Calculated properties

PET-OMAD-S (machine-learned potential) run on B1 aluminum nitride finished: volume = 8 Å³/atom [experimental value: AlN (P63mc): volume = 10.43 Å³/atom (diffraction)]
OFR2 run on RhRuMnHf (#216) finished: volume = 15 Å³/atom
r2SCAN meta-GGA run on NiFe2Hf3 (#123), +3% uniaxial strain along [100] finished: volume = 16 Å³/atom
mBEEF run on AlCuNiTa (#216) finished: volume = 13 Å³/atom
OFR2 run on AlNi2In (P63/mmc) finished: volume = 14 Å³/atom
r2SCAN meta-GGA run on Sb2Al3P5 (I-4m2), at 3 GPa finished: volume = 22 Å³/atom
r2SCAN meta-GGA run on Rh (rhodium) (#166) finished: volume = 14 Å³/atom [experimental value: Rh (Fm-3m): volume = 13.75 Å³/atom (diffraction)]
r²SCAN+SOC run on ZrZnAg (I4mm) finished: volume = 18 Å³/atom
DFT-LDA run on ZrZnSb2 (Amm2) finished: volume = 21 Å³/atom
r²SCAN+SOC run on Ta2Nb2CN (P-3m1) finished: volume = 14 Å³/atom
DFT (PBEsol) run on Ga2ZnMgBa (#22) finished: volume = 23 Å³/atom
HSE06 hybrid DFT run on CuIrMg4 (#97), at 10 GPa finished: volume = 16 Å³/atom
optB88-vdW run on MgCaSe2 (#123), -1.5% biaxial strain in the (100) plane finished: volume = 23 Å³/atom
rev-vdW-DF2 run on Mg4IrPtIn2 (P-6m2) finished: volume = 20 Å³/atom
r2SCAN meta-GGA run on SnCu3 (#139) finished: volume = 14 Å³/atom [experimental value: SnCu3 (Cmcm): volume = 14.29 Å³/atom (293 K, diffraction)]
MACE-MPA-0 (machine-learned potential) run on NbSi4C2Ge3 (Imm2) finished: volume = 16 Å³/atom